First-principles data

When Co$_{8}$InZr$_{3}$ [P3m1, #156] is calculated with r2SCAN (remark: the magnetic order is undecided), the site magnetic moment (max.) is 1.74 μ_B, the μ_0M_s is 0.73 T, the abs(P(E$_{F}$)) is 47 % and the magnetic energy difference ΔE = E$_{other}$ − E$_{FM}$ (lowest-energy other order) is 1 meV per magnetic atom.
When MnNiAl2 [P4/mmm] is calculated with r2SCAN, the site magnetic moment (max.) is 3.00 μ_B, the μ_0M_s is 0.65 T, the abs(P(E$_{F}$)) is 7 % and the magnetic energy difference ΔE = E$_{other}$ − E$_{FM}$ (lowest-energy other order) is 12 meV per magnetic atom. Experimentally, Ni0.5Mn0.5Al (alloy, Pm-3m) has a saturation moment per atom of 0.385 μB (4 K, vibrating sample magnetometry).
When quadruple perovskite Cu$_{3}$LaO$_{12}$Ru$_{4}$ is calculated with r2SCAN (remark: the magnetic order is undecided), the site magnetic moment (max.) is 0.83 μ_B, the μ_0M_s is 0.22 T, the abs(P(E$_{F}$)) is 100 % and the magnetic energy difference ΔE = E$_{other}$ − E$_{FM}$ (lowest-energy other order) is -22 meV per magnetic atom.
When AlFe$_{2}$Ge [Fm$\bar{3}$m, #225] is calculated with r2SCAN, the site magnetic moment (max.) is 1.17 μ_B, the μ_0M_s is 0.00 T, the abs(P(E$_{F}$)) is 0.00 % and the magnetic energy difference ΔE = E$_{other}$ − E$_{FM}$ (lowest-energy other order) is -18 meV per magnetic atom.
We ran r2SCAN on GdO$_{6}$RuSr$_{2}$ [P2$_{1}$/c, #14] and found that its site magnetic moment (max.) is 6.82 μ_B, its μ_0M_s is 0.00 T and its magnetic energy difference ΔE = E$_{other}$ − E$_{FM}$ (lowest-energy other order) is -36 meV per magnetic atom.
When InV2O6 [Cm] is calculated with HSE06 (remark: the magnetic order is undecided), the site magnetic moment (max.) is 0.69 μ_B, the μ_0M_s is 0.09 T and the magnetic energy difference ΔE = E$_{other}$ − E$_{FM}$ (lowest-energy other order) is 0.0 meV per magnetic atom.
We ran r2SCAN on Fe$_{11}$ReY [Imm2, #44] and found that its site magnetic moment (max.) is 2.97 μ_B, its μ_0M_s is 1.83 T, its abs(P(E$_{F}$)) is 18 % and its magnetic energy difference ΔE = E$_{other}$ − E$_{FM}$ (lowest-energy other order) is 51 meV per magnetic atom.
When IrNiO$_{6}$Sr$_{2}$ [I4/m, #87] is calculated with r2SCAN, the site magnetic moment (max.) is 1.70 μ_B, the μ_0M_s is 0.00 T and the magnetic energy difference ΔE = E$_{other}$ − E$_{FM}$ (lowest-energy other order) is -9 meV per magnetic atom.
We ran r2SCAN+U on La$_{2}$MnO$_{6}$Ti [P2$_{1}$/c, #14] and found that its site magnetic moment (max.) is 4.18 μ_B, its μ_0M_s is 0.00 T and its magnetic energy difference ΔE = E$_{other}$ − E$_{FM}$ (lowest-energy other order) is -3 meV per magnetic atom.
We ran r2SCAN on Heusler GeLiNi$_{2}$ (remark: the magnetic order is undecided) and found that its site magnetic moment (max.) is 0.12 μ_B, its μ_0M_s is 0.06 T, its abs(P(E$_{F}$)) is 24 % and its magnetic energy difference ΔE = E$_{other}$ − E$_{FM}$ (lowest-energy other order) is 0.0 meV per magnetic atom.
When Bi$_{3}$O$_{32}$V$_{16}$ [P1, #1] is calculated with r2SCAN+U (remark: the magnetic order is undecided), the site magnetic moment (max.) is 1.39 μ_B, the μ_0M_s is 0.46 T and the magnetic energy difference ΔE = E$_{other}$ − E$_{FM}$ (lowest-energy other order) is 1.2 meV per magnetic atom.
When Cu$_{3}$MoSe$_{4}$ [P$\bar{4}$3m, #215] is calculated with r2SCAN+rVV10, the site magnetic moment (max.) is 0.62 μ_B, the μ_0M_s is 0.07 T, the abs(P(E$_{F}$)) is 100 % and the magnetic energy difference ΔE = E$_{other}$ − E$_{FM}$ (lowest-energy other order) is 12 meV per magnetic atom.